DFT results

Crystal & Symmetry & System & Functional & Mean atomic volume [Å^3/atom] & lab value \\
\hline
AsBa2Br2Cs & P-6m2 & biaxial ε_∥ = +0.75%, (0001) plane & PET-OMAD-S+D3(BJ) (machine-learned potential) & 38.1 & - \\
MnFeNiAl & #216 & - & MACE-MPA-0 (machine-learned potential) & 11.9 & - \\
ZrWN2 & P-6 & -1.5% biaxial strain in the (10-10) plane & PBE & 11.7 & - \\
AgAlSeTe & Cc & - & PET-OMAD-S (machine-learned potential) & 26.9 & - \\
Ba$_3$ZrTi$_2$O$_9$ & #164 & - & PBE & 13.9 & - \\
IrCo$_2$ & #156 & - & PBE & 12.4 & - \\
RuCS & #31 & (100) biaxial strain, ε = -2.4% & PET-MAD-S 1.6 (machine-learned potential) & 11.4 & - \\
ordered W$_{0.75}$Mo$_{0.25}$Se$_2$ & #187 & - & rVV10 & 21.4 & - \\
CdAlGaS$_4$ & #82 & (110) biaxial strain, ε = -2% & rev-vdW-DF2 & 22.1 & - \\
ordered Ca$_{0.5}$Sr$_{0.5}$ZrO$_3$ & #123 & - & MACE-MPA-0 (machine-learned potential) & 14.6 & - \\
ordered Sn$_{0.25}$Si$_{0.75}$C & #38 & - & SevenNet-l3i5 (machine-learned potential) & 11.8 & - \\
Mo & #225 & - & PBE & 16.0 & Mo (Im-3m): volume = 15.57 Å³/atom (diffraction) \\